Computed values

| Compound | Symmetry | System | Method | Remark | Result | measured |
|---|---|---|---|---|---|---|
| trigonal CNNbTa | No. 156 | under 7.5 GPa | DFT-PBE | - | density of states within about 0.2 eV of the Fermi energy 0.388 states/eV per atom; ⟨v_F⟩ 4.638 10⁵ m/s | - |
| Ni2GeSi | Pmc21 | +2.4% biaxial strain in the (001) plane, other dimensions held | DFT-PBEsol | - | density of states within about 0.2 eV of the Fermi energy 0.312 states/eV per atom; strain energy 14.91 meV/atom; direction-averaged in-plane stress σ_ip (positive for tension) 7.834 GPa | - |
| orthorhombic B5CMg3 | No. 38 | biaxially strained by -1.2% in the (010) plane | vdW-DF-cx | - | density of states within about 0.2 eV of the Fermi energy 0.148 states/eV per atom | - |
| Al3In | I4/mmm | -1% biaxial strain in the (001) plane | DFT (LDA) | - | density of states within about 0.2 eV of the Fermi energy 0.431 states/eV per atom; ⟨v_F⟩ 14.45 10⁵ m/s | - |
| rhombohedral Ge2SbV | No. 160 | biaxially strained by -1.6% in the (0001) plane | DFT-PBE | - | density of states within about 0.2 eV of the Fermi energy 0.763 states/eV per atom; ⟨v_F⟩ 2.588 10⁵ m/s | - |
| hexagonal AsCrNi | No. 189 | shear strain of +2.25% between the [11-20] and [1-100] directions | DFT-PBE | - | density of states within about 0.2 eV of the Fermi energy 0.528 states/eV per atom; DOS spin polarization near E_F 49.07 %; maximum atom-resolved spin moment 2.610 Bohr magnetons | unstrained AsCrNi (P-62m): ordered moment = 1.25 μB (powder, for Cr, neutron diffraction) |
| tetragonal AsMn3Ni | No. 123 | - | DFT-PBEsol | not the ground state | density of states within about 0.2 eV of the Fermi energy 0.799 states/eV per atom; DOS spin polarization near E_F -50.14 % | - |
| hexagonal GePd2Ru2Si | No. 187 | - | DFT-PBE | - | density of states within about 0.2 eV of the Fermi energy 0.714 states/eV per atom | - |